RhMn in Pm-3m, on the lattice of RhGa / MS2 / magnetic moment per atom 2.04 μ_B/atom
Ni4Sr3BaSi4 in I4mm, (100) plane strained biaxially by +2.25%, remaining dimensions unchanged / GGA-PBEsol / density of states within about 0.4 eV of the Fermi energy 0.709 states/eV per atom / energy difference ΔE with respect to the unstrained lattice 4.947 meV per atom / mean in-plane stress σ∥ (positive = tensile) 1.483 GPa
WTi2 in I4/mmm, (001) in-plane biaxial strain of -1.5% / r²SCAN / εzz (z normal to the (001) plane) 1.851 %
CdSiF6 in Fm-3m / r²SCAN / mass per unit volume 3.555 g/cm3 / mean NN distance 1.755 angstrom / lattice parameter along the a axis 7.805 angstrom / mean Cd-site bond distance (CN = 6) 2.213 angstrom
Heusler Fe2MnSi, shear strain of +1.2% between the [110] and [001] directions / r²SCAN (remark: without LO-TO splitting) / ω_max(Γ) 358 cm-1
Cd4ZnS2Se3 in R3m, (0001) in-plane biaxial strain of +1% / r2SCAN+rVV10 / V/N 26.1 A^3/atom
Zn4Mg2S5Te in P3 / HSE06 / bulk modulus B 63 GPa
AlTe in Fm-3m / MS2 / V/N 24.0 A^3/atom
MgHfRuRh in F-43m / GGA-PBEsol / V/N 15.6 A^3/atom
ZrHfS3Te in P3m1 / r²SCAN / density of states within about 0.2 eV of the Fermi energy 0.221 states/eV per atom
Ta3Ti2 in C2/m / PBEsol+DMFT / calculated band-gap energy 0.00 eV
BiAl6Ba2Sb in Amm2 / r2SCAN+SOC / density of states within about 0.2 eV of the Fermi energy 0.331 states/eV per atom
CdLi2SiSe2STe in Cm, (001) in-plane biaxial strain of +1.6% / r²SCAN / maximum distance from Te to its first-shell neighbors 2.849 angstrom / εzz (z normal to the (001) plane) -1.991 %
PbSc3 in P6_3/mmc / GGA-PBEsol / bulk modulus B 68 GPa
Al4ZrTiO10 in Amm2 / r²SCAN / orientationally averaged effective hole mass (harmonic average) 1.123 mₑ
Co2Mo in Immm, (001) plane strained biaxially by +3%, remaining dimensions unchanged / r²SCAN / mean NN distance 2.555 angstrom / distance from cobalt to the closest atom in its first coordination shell 2.555 angstrom / maximum distance from Co to its first-shell neighbors 2.674 angstrom
beta-WP2, (001) in-plane biaxial strain of +1% / MS-B86bl / V/N 14.8 A^3/atom [experimental value: unstrained WP2 (Cmc21): volume = 14.64 Å³/atom (diffraction)]
Heusler GaNi2V / GGA-PBEsol (remark: without LO-TO splitting) / ω_max(Γ) 225 cm-1
wurtzite CdTe in P6_3mc, shear strain of +3% between the [11-20] and [1-100] directions / HSE06 / mean NN distance 2.835 angstrom / distance from cadmium to the closest atom in its first coordination shell 2.835 angstrom / maximum distance from Cd to its first-shell neighbors 2.849 angstrom
BaMgGa in P4/nmm, on the lattice of BaMgSi / GGA-PBEsol / out-of-plane (c-axis) ρλ product 63.26 10⁻¹⁶ Ω m²
YSc2C2 in P-3m1 / GGA-PBEsol / density of states within about 0.4 eV of the Fermi energy 0.512 states/eV per atom / highest Gamma-point phonon wavenumber of the calculated cell 580.4 cm-1 / mixing energy relative to Y3C2 and Sc3C2 in the P-3m1 structure 37.08 meV per atom
HfNbGaC in P-3m1 / HSE06 / density of states within about 0.2 eV of the Fermi energy 0.230 states/eV per atom
MoZnN2 in P6_3/mmc, (10-10) in-plane biaxial strain of -1.5% / AM05 / V/N 9.4 A^3/atom
ScNbAl4 in F-43m / HSE06 (remark: without LO-TO splitting) / ω_max(Γ) 523 cm-1
Zn3Pd2 in P-3m1 / HSE06 / V/N 16.3 A^3/atom
L21 AlCo2Nb / PBEsol+DMFT / highest long-lived on-site d-electron moment in the paramagnetic (PM) phase 0.568 μB / largest instantaneous d-electron local moment 1.709 μB / quasiparticle mass enhancement 1/Z 2.066
Ir2Mn in Cmmm / r²SCAN / magnetic moment per atom 0.92 μ_B/atom
ZnGaInO4 in R3m, shear strain of +4.5% between the [0001] and [11-20] directions / evGW0@PBEsol / calculated band-gap energy 3.15 eV [experimental value: unstrained ZnGaInO4 (R-3m): band gap = 3.5 eV (single crystal)]
IrIn6 in P4/mmm, -3% biaxial strain in the (001) plane / GGA-PBEsol (remark: doubtful) / energy difference ΔE with respect to the unstrained lattice 8.206 meV per atom
BaNiO3 in P63mc, +1.6% uniaxial strain along [1-100] / HSE06 / calculated smallest direct gap 3.193 eV
RuV2Ti in F-43m, at 9 gigapascals / LAK / V/N 13.9 A^3/atom
Be6S5O in P31m, (0001) plane strained biaxially by +1.6%, remaining dimensions unchanged / HSE06 / calculated band-gap energy 4.55 eV